Compound	Space group	Case	Functional	Remark	Result	lab value
Li₄O₅Te	P1̄, #2	under biaxial strain of -4.5% in the (010) plane, other dimensions fixed	PBE0@PBE	-	calculated smallest direct gap 5.980 eV	-
MnMoSi2	P21	-	GGA-PBE	-	density 6.449 g/cm³; mean distance to the nearest neighbour 2.387 Å; lattice constant a 4.751 Å; lattice constant b 4.713 Å; lattice constant c 4.763 Å; β of the conventional cell 90.70 °	-
InNi₂Sb	Immm, #71	-	PET-OMat-S (machine-learned potential)	-	energy of formation 0.05 eV/atom	-
Ge₂HfO₁₆SiSn₄	Fmmm, #69	-	GGA-PBE	-	volume 11.3 Å³/atom	-
AlAs₂Ga	P3m1, #156	-	HSE03	-	calculated band gap 1.41 eV	-
CdMg₄O₅	I4̄m2, #119	-1.6% (001) biaxial strain	LDA	doubtful	hole mass (harmonic mean over directions) 1.353 m_e	-
monoclinic Li₂O₄S	-	-3% uniaxial strain parallel to [010]	GGA-PBE	-	lattice constant a 8.627 Å; lattice constant b 4.858 Å; lattice constant c 8.440 Å; density 2.171 g/cm³; mean distance to the nearest neighbour 1.619 Å; shortest distance from O to its first shell of neighbours 1.488 Å	Li2O4S (P21/c): a = 8.474 Å (diffraction, on the paper's own axes); unstrained Li2O4S (monoclinic, P21/c): density = 2.21 g/cm³ (298 K)
TiW	Cmmm, #65	[010], [100] shear strain component = +3.6%	EAM (force field)	-	lowest optical phonon at the zone centre (negative if imaginary) 99.16 cm⁻¹	-